With r2SCAN, we obtain for a neutral missing Ta atom (site 2 of 2) in NbTa3C4 [P-6m2] (supercell of 32 atoms) a mean outward shift of the defect site's first shell of neighbours of 0.057 Å and a largest shift of a host atom of 0.112 Å.

Calculations on the (010) face of Cd4CaSrSb4 [C2/m] (7.0 Å thick film) with AM05 yield an electron affinity of 3.3 eV.

Calculations on Hf5C2N3 [R-3m] with PET-OMAD-S (machine-learned potential) yield an elastic constant C44 of 192.9 GPa.

Calculations on an atomically thin sheet of Sn5MgO6 [Cm] (2-layer-thick film) with r2SCAN+rVV10 (remark: doubtful) yield an electron affinity of 3.3 eV.

Calculations on brizziite (sodium antimonate) with LDA yield a computed band gap of 2.8 eV. When it is measured, the band gap is 3.6 eV (ilmenite).

Calculations on TiTa3 [Fm-3m] with optB88-vdW yield a density of states within about 0.2 eV of the Fermi level of 1.751 states/eV per atom and a mean Fermi velocity of 4.228 10⁵ m/s.

With MACE-MPA-0 (machine-learned potential), we obtain for Ga2In2PAs2Sb [Pmm2] a shear modulus (Hill average) of 25.53 GPa, a Young's modulus (Hill average) of 66.08 GPa, a highest zone-centre vibration of the computed cell of 304.9 cm⁻¹, an energy of mixing from In4PAs2Sb and Ga4PAs2Sb in the Pmm2 structure of 18.11 meV/atom, a Poisson's ratio (Hill average) of 0.294 and a Vickers hardness (empirical estimate) of 3.855 GPa.

With PBEsol, we obtain for a neutral Cs vacancy in CsO2 [I4/mmm] (under -2% of biaxial strain in the (001) plane, 24-atom cell) a mean outward shift of the defect site's first shell of neighbours of 0.070 Å and a largest shift of a host atom of 0.495 Å.

Calculations on the (11-20) surface of TiNbC2 [R-3m] (4.6 Å film) with rSCAN yield a density of states within about 0.2 eV of the Fermi level of 0.471 states/eV per atom.

Calculations on a neutral C vacancy (site 2 of 3) in TiTaNbC3 [Imm2] (30-atom cell, from the pure elements) with PBEsol yield a formation energy of 0.5 eV.

With LDA, we obtain for neutral interstitial Al in Al4GeO8 [C2/m] (supercell of 26 atoms) a net spin moment of the cell of 0.997 μB and a largest spin moment on one atom of 0.123 μB.

With RPBE+D3(BJ), we obtain for the (110) face of zinc telluride (8.7 Å thick film) an ionization energy of 5.2 eV. Experimentally, it has an ionisation energy of 5.76 eV ((110) face).

With PBE, we obtain for the (10-10) face of Ga3PAs2 [P63mc] (10.2 Å thick film) an ionization energy of 4.9 eV.

Calculations on the (010) surface of Rb2CaHfSe4 [C2/m] (10.1 Å film) with LDA yield an ionization energy of 4.0 eV.

Calculations on the (100) surface of theta-Al2Cu [I4/mcm] (5.9 Å film) with PW91 yield a density of states within about 0.2 eV of the Fermi level of 0.394 states/eV per atom.

Calculations on Pb substituting for In in LaPtIn [P-62m] (16.7% Pb) with LDA yield a density of states within about 0.4 eV of the Fermi level of 0.635 states/eV per atom.